Fe$_{2}$Sr$_{3}$LiN$_{3}$ (Cccm, orthorhombic)
functional: DFT (r2SCAN)
D$_{calc}$: 4.36 g/cc
energy relative to competing phases: 49 meV atom⁻¹
cohesive energy E$_{c}$: 3.99 eV atom⁻¹

HfNCl (R-3m)
functional: hybrid DFT (HSE06)
calculated minimum direct band gap: 3.64 eV
experiment: smallest direct gap 4.0 eV (powder, optical spectroscopy)

TaLuSr$_{2}$O$_{6}$ (C2/m, monoclinic)
functional: DFT (r2SCAN)
calculated bandgap energy: 4.17 eV

Rb4RuO4 (C2/m)
functional: DFT (r2SCAN)
average volume per atom: 21.2 A^3/atom

PdBr2Cl (Immm)
functional: r2SCAN+rVV10
net magnetization: 0.00 μ_B/atom

CdAg$_{2}$Se$_{2}$ (P2$_{1}$, monoclinic)
functional: r2SCAN+rVV10
D$_{calc}$: 7.02 g/cc
cohesive energy E$_{c}$: 2.95 eV atom⁻¹
D(E$_{F}$): 0.01 per eV per atom

BePbF$_{4}$ (P4/n, tetragonal)
functional: r2SCAN+rVV10
average volume per atom: 12.1 A^3/atom
experiment: BePbF4 (Pnma): volume 12.91 Å³/atom (diffraction)

MnMg$_{2}$N$_{3}$ (Cmc2$_{1}$, orthorhombic)
functional: DFT (r2SCAN)
modulus of rigidity: 42 GPa
Young modulus: 112 GPa

UO2Cl (Cmmm)
functional: r2SCAN+rVV10
heat of formation: -3.02 eV atom⁻¹
experiment: UO2Cl (phase not stated): formation enthalpy -1169.4 kJ/mol, or -3.03 eV/atom (298 K)

cubic Ca$_{2}$Si
functional: DFT (r2SCAN)
D$_{calc}$: 1.96 g/cc
cohesive energy E$_{c}$: 3.49 eV atom⁻¹
experiment: Ca2Si (Pnma): density 2.12 g/cm³ (X-ray density)

antifluorite K$_{2}$O
functional: HSE06, on r2SCAN's cells
HSE06 bandgap pressure coefficient dE_g/dP: 123.7 meV per GPa

Rb2TcI6 (Fm-3m)
functional: r2SCAN+rVV10
D$_{calc}$: 4.80 g/cc
energy relative to competing phases: -53 meV atom⁻¹
cohesive energy E$_{c}$: 2.82 eV atom⁻¹

TiMnCl$_{4}$ (Imma, orthorhombic)
functional: r2SCAN+U
net magnetization: 0.50 μ_B/atom

zinc blende KCl
functional: DFT (PBE)
average volume per atom: 44.2 A^3/atom
experiment: KCl (Fm-3m): volume 30.94 Å³/atom (diffraction)

RhLaAsO (P4/nmm, tetragonal)
functional: DFT (PBEsol)
calculated bandgap energy: 0.00 eV

In$_{2}$CaSe$_{4}$ (R-3m, rhombohedral)
functional: hybrid DFT (HSE06)
average volume per atom: 30.7 A^3/atom